Computed values

* rhombohedral LaPtPdIn (R3m, no. 160), substitutional cadmium on the indium site (Cd_In), 1 in 8: r2SCAN+SOC mean density of states in a window of roughly ±0.4 eV centred on EF 0.465 states/eV per atom
* monoclinic Rb2CaZn2S4 (C2/m, no. 12), substitutional indium on the zinc site (In_Zn), 1 in 8: HSE12 calculated largest spacing between adjacent energy levels near the Fermi level 1.935 eV, calculated gap between the highest occupied and lowest unoccupied levels 1.057 eV, total magnetization of the cell 1 μ_B, maximum spin magnetic moment on a single atom 0.273 μ_B
* Co3AuSn2, (10-10) film, about 11 Å thick (on the ordered crystal's own axes): PBEsol magnetic moment per atom 0.42 μB per atom
* Nb4Mo3Fe (Pmmm), Cr substituting for Mo (14-fold site), 1 in 12: r2SCAN (remark: doubtful) total magnetization of the cell 5.737 μ_B
* monoclinic Ge2Sb4SeTe7 (Pm, no. 6), substitutional bromine on the tellurium site (Br_Te) (site 2 of 7), 1 in 14: mBEEF calculated gap between the highest occupied and lowest unoccupied levels 0.000 eV
* orthorhombic MgPd7Te2 (Fmmm, no. 69), substitutional bromine on the tellurium site (Br_Te), 1 in 6: SevenNet-0 (machine-learned potential) energy of substitution 1.67 eV
* tetragonal LaScVAsO8 (I-4m2, no. 119): r2SCAN (remark: doubtful) hole effective mass mh* harmonically averaged over directions 1.803 m₀
* Y7Pd2S2 (Imm2), (010) surface, 14.9 Å film: PET-OMat-S (machine-learned potential) surface energy σ 1.17 J m-2
* tetragonal MgYPd2 (P4/mmm, no. 123): mBEEF mean density of states in a window of roughly ±0.4 eV centred on EF 0.392 states/eV per atom
* diamond cubic Si (Fd-3m), (311) surface, 6.6 Å film, hydrogen-capped: PBEsol γ (relative to bulk and molecular H2) 0.376 J m-2
* tetragonal Ca2Pd2Cu4P5 (I4/mmm, no. 139), neutral vacancy on the calcium sublattice (V_Ca), 26-atom cell, from the pure elements: rev-vdW-DF2 (remark: doubtful: it includes the strain energy of another functional's geometry) formation energy E_f 3.01 eV
* orthorhombic V3B3C (Cmcm, no. 63): PBEsol mean density of states in a window of roughly ±0.4 eV centred on EF 0.406 states/eV per atom, G_VRH 228.9 GPa, Hill-averaged Young's modulus 545.8 GPa, VRH Poisson's ratio 0.192, polycrystalline P-wave velocity 10.36 km s⁻¹, polycrystalline transverse sound velocity 6.396 km s⁻¹
* monoclinic Sc4GeAsTe2 (P2/m, no. 10), neutral germanium on the scandium site (Ge_Sc) (next to 1 As, 2 Ge and 3 Te), 32-atom cell, from the pure elements: SevenNet-l3i5 (machine-learned potential) formation energy E_f 2.19 eV
* Ti3GaAl2 (C2/m), (100) surface, 8.4 Å film: PBEsol calculated electronic band gap 0.00 eV
* cubic ScRhCu4 (F-43m, no. 216), neutral scandium on the copper site (Sc_Cu), 24-atom cell: HSE06 mean density of states in a window of roughly ±0.4 eV centred on EF 0.442 states/eV per atom
* rhombohedral Zr4NbN5 (R-3m, no. 166), neutral hydrogen in an interstitial position (H_i), 30-atom cell, from the pure elements: HSE06 (remark: doubtful: it includes the strain energy of another functional's geometry) formation energy E_f 1.35 eV
* tetragonal Pd5SnSi (P4/mmm, no. 123), neutral vacancy on the tin sublattice (V_Sn), 28-atom cell, from the pure elements: SCAN+rVV10 (remark: doubtful: it includes the strain energy of another functional's geometry) formation energy E_f 3.61 eV
* monoclinic NiAu3 (C2/m, no. 12), substitutional palladium on the nickel site (Pd_Ni), 1 in 8: PBEsol cell parameter a 5.629 Å, b 5.629 Å, unit cell dimension c 8.325 Å, average bond length at the dopant site (12 nearest neighbors) 2.832 Å, relative change in volume per atom 0.775 %
* Sn2PtSe5S (Cm): r2SCAN+D3(BJ) calculated electronic band gap 0.84 eV
* tetragonal Nb2VAu(110) surface (P4/mmm, no. 123), 9.1 Å film: r2SCAN+SOC surface energy σ 1.97 J m-2
* trigonal Pt5Se9Te (P3m1, no. 156), neutral selenium on the platinum site (Se_Pt) (site 3 of 5), 60-atom cell, from the pure elements: rev-vdW-DF2 (remark: doubtful: it includes the strain energy of another functional's geometry) formation energy E_f 1.48 eV
* monoclinic Rh4CuNiAl6 (C2/m, no. 12): r2SCAN average distance from Cu to its 8 nearest neighbors 2.565 Å, average distance from Ni to its 8 nearest neighbors 2.557 Å
* hexagonal CaZnSi (P63/mmc, no. 194), neutral zinc on the calcium site (Zn_Ca), 24-atom cell, from the pure elements: HSE06 (remark: doubtful: it includes the strain energy of another functional's geometry) formation energy E_f 2.72 eV
* Pb4S3Se (Cmmm), neutral Pb vacancy (site 2 of 4), 32-atom cell: LDA calculated largest spacing between adjacent energy levels near the Fermi level 0.489 eV, calculated gap between the highest occupied and lowest unoccupied levels 0.000 eV
* Sc5IrIn4 (P4/mmm), (110) surface, 8.9 Å film: r2SCAN work function φ 3.91 eV
* orthorhombic Sr2SiO4(001) surface (Fddd, no. 70), 12.9 Å film: PBEsol E_vac − E_CBM 2.30 eV
* MgZr2Rh (P4mm), (110) surface, 9.1 Å film: WC work function φ 3.48 eV
* WAlO4 (C2/m): HSE06 atomic volume 9.9 Å3/atom [lab value: volume = 9.78 Å³/atom (diffraction)]
* orthorhombic CaAuIn2 (Cmcm, no. 63), substitutional sodium on the calcium site (Na_Ca), 1 in 8: HSE06 mean density of states in a window of roughly ±0.4 eV centred on EF 0.274 states/eV per atom
* monoclinic Pb2HgO2Cl2 (C2/m, no. 12), atomically thin sheet, 2 layers: rev-vdW-DF2 calculated electronic band gap 2.51 eV
* V3W5 (P4/mmm), neutral V-on-W antisite (next to 5 V and 9 W), 32-atom cell, V-rich: HSE06 (remark: doubtful: it includes the strain energy of another functional's geometry) formation energy E_f 0.04 eV
* orthorhombic KCdCl3 (Imma, no. 74), substitutional zinc on the cadmium site (Zn_Cd), 1 in 6: PET-OMat-S (machine-learned potential) energy of substitution -0.02 eV